AgCuCo2O4 (P-6m2), on the lattice of AgCuFe2O4 | optB86b-vdW | theoretical smallest direct gap: 0.496 eV
NaPtO6I (P312) | GW (G0W0@PBEsol) | theoretical smallest direct gap: 3.998 eV
ordered AgIn0.5Ga0.5SeTe (C2) | r²SCAN | theoretical smallest direct gap: 0.643 eV
TiS2 (Pbcn) | HSE | theoretical smallest direct gap: 1.157 eV
AlLu2ScO6 (C2/m), with the lattice vectors of ScIn2AlO6 | GGA-PBEsol | theoretical smallest direct gap: 3.902 eV
Sr2GeSe4 (Ama2), -0.75% equibiaxial strain in (001) | r²SCAN | theoretical smallest direct gap: 2.137 eV [experiment: unstrained Sr2GeSe4 (Ama2): band gap = 2.0 eV (optical)]
CaHN (Pnma) | vdW-DF-cx | theoretical smallest direct gap: 1.965 eV
ordered Mg0.75Hg0.25Te (R3m) | GGA-PBEsol | theoretical smallest direct gap: 0.693 eV
tetragonal TiPbO3, +0.75% [001]/[100] shear strain | DD-RSH-CAM | theoretical smallest direct gap: 4.433 eV
ZrCa6Se8 (Fm-3m) | HISS | theoretical smallest direct gap: 2.955 eV
GaAlSrB2O7 (R3) | HSE | theoretical smallest direct gap: 6.125 eV
MgBe3S2Te2 (R3m) | r2SCAN+rVV10 | theoretical smallest direct gap: 1.441 eV
ordered Si0.5Ge0.5 (P63mc), under biaxial strain of +1% in the (10-10) plane, other dimensions fixed | GFN1-xTB (tight binding) | theoretical smallest direct gap: 1.123 eV
LuY3O6 (P3m1), with the lattice vectors of La3LuO6 | HSE | theoretical smallest direct gap: 4.962 eV
ordered Ga0.5Al0.5N (Pmmn), -1% equibiaxial strain in (100) | GW (G0W0@HSE06) | theoretical smallest direct gap: 4.281 eV
GaScRb2Br6 (R-3) | HSE | theoretical smallest direct gap: 3.716 eV
RbCdYBr5Cl (P1), +2% uniaxial strain along [001] | HSE | theoretical smallest direct gap: 4.678 eV
chalcopyrite SnZnN2, at p = 2.5 GPa | HSE | theoretical smallest direct gap: 1.282 eV
Cs2GeP2 (Ibam), under biaxial strain of -3.6% in the (100) plane, other dimensions fixed | HSE | theoretical smallest direct gap: 2.420 eV | energy relative to the unstrained structure: 18.31 meV per atom | half-trace of the in-plane stress tensor (compression negative): -2.535 GPa
half-Heusler SnPtZr, uniaxial strain ∥ [001]: -3% | DSH | theoretical smallest direct gap: 1.665 eV
IBr (P21/c), at p = 2 GPa | DD-r2SCANH | theoretical smallest direct gap: 1.962 eV
HfSnK2Se4 (P2/m), +3.38% [100]/[010] shear strain | HISS+SOC | theoretical smallest direct gap: 0.881 eV | energy relative to the unstrained structure: 3.220 meV per atom | tangential stress: 1.082 GPa
SnLiCsBr4Cl2 (C2), -1% equibiaxial strain in (001) | rSCAN | theoretical smallest direct gap: 2.731 eV
Sr2Ge (Fm-3m) | HSE | theoretical smallest direct gap: 0.766 eV